First-principles data

Task: estimate the DFT (r2SCAN) result for Si₃C₄ (space group C2/m) ([100]–[010] shear strain: +3%).
Answer: calculated smallest direct gap 1.738 eV

Q: What does DFT (r2SCAN) give for La₈IrRuZn₆ (space group Cmmm)?
A: The density of states within about 0.4 eV of the Fermi level is 0.708 states/eV per atom.

Q: What does rVV10 give for NbW2S3Te3 (space group Cm) (-1.2% biaxial strain in the (100) plane)?
A: The density of states within about 0.2 eV of the Fermi level is 0.454 states/eV per atom, the energy relative to the unstrained cell is 2.045 meV/atom and the mean in-plane stress, positive in tension is -1.122 GPa.

Q: What does HSE06+D3(BJ) give for InBiS (space group C2/m)?
A: The calculated band gap is 1.0 eV.

Q: What does rev-vdW-DF2 give for ZrTaSi (space group P6̄2m)?
A: The density of states within about 0.2 eV of the Fermi level is 0.939 states/eV per atom.

Task: estimate the DFT-PBEsol result for Ba₂CaNbO₆ (space group C2/m).
Answer: density of states within about 0.2 eV of the Fermi level 0.953 states/eV per atom

Q: What does PET-OMat-S (machine-learned potential) give for Lu₂ZnNi₂ (space group Immm) (-1.5% strain applied along the [100] axis)?
A: The energy relative to the unstrained cell is 1.102 meV/atom and the uniaxial stress, positive in tension is -1.272 GPa.

Task: estimate the DD-RSH-CAM result for RbLi₂BiCl₆ (space group R3̄).
Answer: calculated smallest direct gap 6.350 eV

Task: estimate the DFT-PBEsol result for KZnCoH₆ (space group P312).
Answer: elastic constant C13 17.16 GPa, elastic constant C33 51.64 GPa, elastic constant C44 10.28 GPa, Poisson's ratio (Hill average) 0.301, longitudinal speed of sound in a polycrystal 4.691 km/s and transverse speed of sound in a polycrystal 2.502 km/s

Task: estimate the EAM (force field) result for TaNi₄ (space group I4/m).
Answer: lowest optical phonon at the zone centre (negative if imaginary) 164.5 cm⁻¹

Q: What does DFT (LDA) give for Ge₃Cl₂Br₄ (space group P3̄m1)?
A: The onset of strong absorption (10 per μm) is 3.063 eV, the reflectance at 589 nm is 23.81 %, the refractive index at 589 nm is 2.906, the extinction coefficient at 589 nm is 0.007, the refractive index at 193 nm is 0.949 and the extinction coefficient at 193 nm is 2.165.

Task: estimate the DFT (LDA) result for C₃₈H₄₀Cl₆N₆O₂S₂ (space group P1̄) (under 0.5 GPa) (remark: doubtful: the cell isn't fully relaxed).
Answer: volume 10 Å³ per atom
In experiments on C38H40Cl6N6O2S2 (P-1) at ambient pressure, the volume is 11.05 Å³/atom (173 K, diffraction).